[PBEsol] MgZn3O4 [P3m1], -3.6% biaxial strain in the (0001) plane: cell volume per atom = 11.4 Å³ per atom
[LDA] BN [F-43m]: cell volume per atom = 5.8 Å³ per atom; vs observed: volume 5.91 Å³/atom (diffraction)
[PBE] WAg [Cmme]: cell volume per atom = 17.0 Å³ per atom
[Tersoff (force field)] GeSi₃ [R3m], -1.2% biaxial strain in the (0001) plane: cell volume per atom = 20.3 Å³ per atom
[GFN1-xTB (tight binding)] SiC [R3̄m]: cell volume per atom = 11.7 Å³ per atom; vs observed: SiC (R3m): volume 10.34 Å³/atom (diffraction)
[rev-vdW-DF2] molybdenum rhenium sulfide (MoReS₄) [P6̄m2], at 1 GPa: cell volume per atom = 17.3 Å³ per atom
[r²SCAN] Zr₃Sn intermetallic [Fm3̄m], +3% uniaxial strain along [111]: cell volume per atom = 22.4 Å³ per atom; vs observed: unstrained Zr3Sn (Pm-3n): volume 22.31 Å³/atom (diffraction)
[PBEsol] BaB6 [Pm-3m], -1.5% biaxial strain in the (111) plane: cell volume per atom = 10.7 Å³ per atom; vs observed: unstrained BaB6 (Pm-3m): volume 11.11 Å³/atom (diffraction)
[MACE-MPA-0 (machine-learned potential)] CdCuSn2O6 [R3]: cell volume per atom = 12.6 Å³ per atom
[PBE] CdHfMoO6 [P312]: cell volume per atom = 13.2 Å³ per atom
[WC] sodium mercury antimonide (Na₄HgSb₂) [R3̄m]: cell volume per atom = 33.0 Å³ per atom
[SevenNet-l3i5 (machine-learned potential)] CoIn₃ intermetallic [P4₂/mnm]: cell volume per atom = 21.3 Å³ per atom; vs observed: volume 20.68 Å³/atom (diffraction)